| Compound | Symmetry | Case | Theory | Cell volume per atom [A^3/atom] | measured |
|---|---|---|---|---|---|
| BaSi2 (barium disilicide) | P6/mmm, #191 | (11-20) biaxial strain, ε = -3% | GGA-PBEsol | 23.4 | unstrained BaSi2 (P6/mmm): volume 26.87 Å³/atom (diffraction) |